We ran DFT-r2SCAN on the Nb₈Mn (100) surface (#139) (14.5 Å thick film) and found that its calculated bandgap is 0.00 eV. When a two-dimensional (2D) nanosheet of WMoS₃Se (#8) (number of layers: 2) is calculated with GW (G0W0 from r2SCAN), the calculated bandgap is 1.68 eV. When the HgZn₂O₃ (010) surface (#43) (15.3 Å thick film) is calculated with DFT-r2SCAN, the calculated bandgap is 0.50 eV. When the Ru₅Ni₃ (112̄0) surface (#156) (4.0 Å thick film) is calculated with DFT-PBEsol, the calculated bandgap is 0.00 eV. When Hf₃RuZn₂ (#123) is calculated with DFT-HSE06, the calculated bandgap is 0.00 eV. We ran HSEsol on the Nb₂Au₃ (110) surface (#139) (8.1 Å thick film) and found that its calculated bandgap is 0.00 eV. When Cd₂Zn₃S₃Se₂ (#44) is calculated with HSEsol+SOC, the calculated bandgap is 1.94 eV. When the strontium selenite (100) surface (#62) (18.7 Å thick film) is calculated with DFT (LDA), the calculated bandgap is 3.78 eV. We ran HISS on the NbMo (110) surface (#227) (9.0 Å thick film) and found that its calculated bandgap is 0.00 eV. When L12 trinickel aluminide is calculated with vdW-DF2, the calculated bandgap is 0.00 eV. Experiment gives Ni3Al (Pm-3m) a band gap of 0 eV (Cu3Au type, a metal, no gap). We ran HISS on alpha-divanadium pentoxide and found that its calculated bandgap is 4.18 eV. Measurements on V2O5 (Pmmn) find an optical gap of 2.3 eV (orthorhombic layered (Pmmn), single crystal, 300 K, transmission EELS). We ran DFT-HSE06 on the (10-10) surface of MgScNi (P-62m) (12.1 Å film) and found that its calculated bandgap is 0.00 eV. When Ag₇Cu₂ (#2) is calculated with HISS, the calculated bandgap is 0.00 eV. We ran DFT-HSE06 on MgHf₄Zn (#123) and found that its calculated bandgap is 0.00 eV. We ran HSE06+D3(BJ) on HfTi2VSe8 (P2/m) and found that its calculated bandgap is 0.00 eV. When the (100) surface of SnGe2 (Imma) (8.4 Å film, hydrogen-capped) is calculated with DFT-HSE06, the calculated bandgap is 1.29 eV.